Simulation summary

Within DFT-LDA, TaRhPtPd (I-4m2) is found to have a V/N of 15 Å³ per atom. Ag2CoSiO4 (I-42m, tetragonal) was studied in HSE06 hybrid DFT (remark: doubtful), where its calculated band gap E_g equals 1.4 eV. PtNi (R-3m, rhombohedral) was studied in optB86b-vdW, where its magnetization M equals 0.5 Bohr magnetons per atom. Measurements on PtNi (disordered, Fm-3m) find a saturation moment per atom of 0.25 μB (disordered, vibrating sample magnetometer). PtGe2 (Fm-3m, cubic) was studied in r2SCAN meta-GGA, where its frequency of the lowest Γ-point optical mode (negative values denote imaginary frequencies) equals 162.6 1/cm. Within DD-r2SCANH, delafossite LaCuO2 is found to have a calculated band gap E_g of 4.5 eV. IrAlO4 (I41md, tetragonal) was studied in rev-vdW-DF2, where its V/N equals 10 Å³ per atom. Ba3InO5 (I4/mcm, tetragonal) was studied in DFT (PBEsol), where its C33 equals 129.3 GPa, its C44 equals 29.89 GPa, its frequency of the highest optical mode at Γ in the computed cell equals 591.1 1/cm, its Poisson's ratio (Voigt–Reuss–Hill average) equals 0.322, its longitudinal sound speed in the polycrystalline material equals 4.135 km s⁻¹ and its transverse wave speed c_T in a polycrystalline solid equals 2.118 km s⁻¹. Within LAK, SnPb3Ge2Si2 (C2, monoclinic) (remark: doubtful: it includes the strain energy of another functional's geometry) is found to have an E_mix (ref. Sn2GeSi and Pb2GeSi, both I212121) of 0.080 meV/atom. Within DFT (PBEsol), Ti5Ag3 (P-4m2, tetragonal) is found to have an incompressibility of 128 GPa. Within GAM, Zr2AuAl3 (R-3m, rhombohedral) is found to have a heat of formation of -0.5 eV atom⁻¹. Within r2SCAN meta-GGA, SrHfO3 (R-3, rhombohedral) is found to have a frequency of the lowest Γ-point optical mode (negative values denote imaginary frequencies) of 115.7 1/cm, an average lattice thermal conductivity at 300 K of 7.738 W/mK, a κ_L (⊥ c, 300 K) of 8.603 W/mK and a lattice thermal conductivity (κ_xx + κ_yy + κ_zz)/3 at 300 K with one isotope per element of 7.755 W/mK. When SrHfO3 (orthorhombic perovskite, Pnma) is measured, the thermal conductivity is 5.2 W/(m K) (polycrystal, 298 K, corrected to full density). When SrHfO3 (perovskite, Pnma) is measured, the thermal conductivity is 5.2 W/(m K) (polycrystal, 298 K). Within SCAN, PdTeSe (P21/m, monoclinic) is found to have a V/N of 22 Å³ per atom. Sr3SbBr3 (Pm-3m, cubic) was studied in DFT-LDA, where its reciprocal of the direction-averaged inverse hole effective mass equals 0.308 m0. VIr5 (Cmmm, orthorhombic) was studied in r2SCAN meta-GGA, where its V/N equals 14 Å³ per atom. KLi2AsBr6 (R-3, rhombohedral) was studied in r2SCAN meta-GGA, where its reciprocal of the direction-averaged inverse hole effective mass equals 2.578 m0. CrAs2 (C2/m) (+4.5% uniaxial strain along [001]) was studied in AM05, where its V/N equals 15 Å³ per atom. KLaGeF6 (P3, trigonal) was studied in r2SCAN meta-GGA, where its heat of formation equals -3.4 eV atom⁻¹. Within MACE-MPA-0 (machine-learned potential), TiIr (P4/mmm) is found to have a V/N of 15 Å³ per atom. As measured, TiIr (P4/mmm) has a volume of 14.74 Å³/atom (diffraction). 18R-ZnS (R3m) was studied in r2SCAN meta-GGA, where its static relative permittivity equals 8. Experimentally, ZnS (F-43m) has a static permittivity of 8.37 (300 K). LaY3O8 (Cm) was studied in HSE06 hybrid DFT, where its La–neighbour distance averaged over the 4 closest atoms equals 2.356 Å and its Y–neighbour distance averaged over the 4 closest atoms equals 2.229 Å. HfIrRh2 (P4/mmm, tetragonal) was studied in r2SCAN meta-GGA, where its ρ(300 K) equals 10 μΩ cm. Within DFT (PBEsol), Zr2CS MAX phase (-1.5% biaxial strain in the (10-10) plane) is found to have a calculated band gap E_g of 0.0 eV. Experimentally, unstrained Zr2CS (211 MAX phase, hexagonal, P63/mmc) has a band gap of 0 eV (metallic, no gap). Within HISS, LuAgSSe (R-3m) (+1.5% biaxial strain in the (11-20) plane) is found to have a calculated band gap E_g of 2.6 eV. Within rVV10, Sn3TiS2Se3 (P3m1, trigonal) is found to have a mean density of states in a window of roughly ±0.2 eV centred on E_F of 0.461 states/eV per atom, a Hill shear modulus of 12.04 GPa, a VRH Young's modulus of 31.96 GPa, a C11 of 72.01 GPa, a C12 of 35.05 GPa and a C13 of 15.36 GPa.